Simulation summary

[PBEsol] hexagonal K5AgS3 (P-62m, No. 189): ΔH_f = -0.82 eV per atom
[PBE] orthorhombic CoCuAl2 (Cmme, No. 67), +1.5% (001) biaxial strain: average volume per atom = 12.8 A^3/atom
[r2SCAN+rVV10] akimotoite (magnesium metasilicate), +2% strain applied along the [0001] axis (remark: without LO-TO splitting): ω_max(Γ) = 787 cm^-1; vs experiment: unstrained MgSiO3 (R-3): highest zone-centre phonon 802 cm⁻¹ (powder, 293 K, Raman spectroscopy)
[LDA] L12 Ag3In, at 10 GPa: mean Fermi velocity ⟨v_F⟩ = 12.85 10⁵ m/s
[HSE06@PBE] orthorhombic KLiAu2S2 (Amm2, No. 38), +1.6% (001) biaxial strain, out-of-plane dimension fixed: calculated band gap E_g = 2.74 eV
[HSE06@PBE] tetragonal CaPbTe2 (P4/mmm, No. 123): calculated E_g^dir = 1.430 eV
[PET-MAD-S 1.6+D3(BJ) (machine-learned potential)] Hg2STe (P3m1): elastic stiffness coefficient c44 = 10.69 GPa, polycrystalline Poisson's ratio ν (Hill average) = 0.372, polycrystalline longitudinal sound velocity = 2.885 km s⁻¹, shear sound speed (polycrystalline) = 1.303 km s⁻¹, θ_D from the mean sound velocity = 140.5 K
[LDA] B20 MnSi (P213), +0.8% uniaxial strain along [111]: DOS near E_F (about ±0.2 eV) = 0.936 states/eV per atom, spin polarization ratio near the Fermi energy = -8.75 %, largest single-site spin moment (m_max) = 0.650 Bohr magnetons, elastic strain energy = 0.748 meV/atom, uniaxial stress (+ tensile, − compressive) = 3.058 GPa; vs experiment: unstrained MnSi (cubic B20, P213): ordered moment 0.4 μB (for Mn, 0 K)
[HSE06] Ti2Cl3Br3, atomically thin sheet: net magnetization = 0.25 μB per atom
[SevenNet-0 (machine-learned potential)] BaSrHfTiO6 (Pmmm): ΔH_f = -3.27 eV per atom
[PBE] cubic Ti3YN (Pm-3m, No. 221) (remark: doubtful: it includes the strain energy of another functional's geometry): ΔH_f = -0.48 eV per atom
[rev-vdW-DF2] trigonal TaW3S7Se (P3m1, No. 156), -1.5% (0001) biaxial strain: calculated band gap E_g = 0.00 eV
[PBE+D3(BJ)] hexagonal CdIn2GeO6 (P-6m2, No. 187), at 10 GPa: DOS near E_F (about ±0.2 eV) = 0.085 states/eV per atom
[MACE-MPA-0 (machine-learned potential)] monoclinic YSc4In3N8 (Pm, No. 6) (remark: without LO-TO splitting): ω_max(Γ) = 588 cm^-1
[SevenNet-l3i5+D3(BJ) (machine-learned potential)] GaAs (P63mc), on the lattice of InAs: B_0 = 19 GPa; vs experiment: unstrained GaAs (phase not stated): bulk modulus 78.4 GPa (77.4 K)
[HSE06@PBE] 2H ε-gallium monoselenide, +2.4% strain applied along the [11-20] axis: calculated band gap E_g = 1.28 eV; vs experiment: unstrained GaSe (hexagonal layered, P-6m2): band gap 2.01 eV (300 K, photoluminescence)
[SevenNet-0 (machine-learned potential)] L12 Fe3Pt: polycrystalline longitudinal sound velocity = 4.127 km s⁻¹, shear sound speed (polycrystalline) = 1.600 km s⁻¹, θ_D from the mean sound velocity = 229.2 K
[MACE-MPA-0 (machine-learned potential)] tetragonal Sr2RuNbO6 (P4/mmm, No. 123): ΔH_f = -2.48 eV per atom
[LDA] Ruddlesden-Popper Sr2ZrO4 (I4/mmm, No. 139): average volume per atom = 14.9 A^3/atom
[GFN1-xTB (tight binding)] tetragonal zirconium(IV) selenide (P4_2/nmc, No. 137): average volume per atom = 23.8 A^3/atom
[MACE-MPA-0 (machine-learned potential)] 51R-carborundum: average volume per atom = 10.6 A^3/atom; vs experiment: volume 10.34 Å³/atom (51-layer polytype, diffraction)
[PBE] monoclinic niobium(IV) oxide (C2/m, No. 12), -4.5% strain applied along the [001] axis: elastic strain energy = 15.14 meV/atom, uniaxial stress (+ tensile, − compressive) = -7.586 GPa
[PBE] Ba2ZrTiO6 (P4/mmm), +1.2% shear strain between [100] and [001] (remark: doubtful): average electron effective mass = 0.67 m₀
[MACE-MPA-0 (machine-learned potential)] rhombohedral Ga2Al2AsSb3 (R3m, No. 160), -1.5% (0001) biaxial strain: elastic strain energy = 4.546 meV/atom, mean in-plane stress σ_∥ (positive = tensile) = -1.745 GPa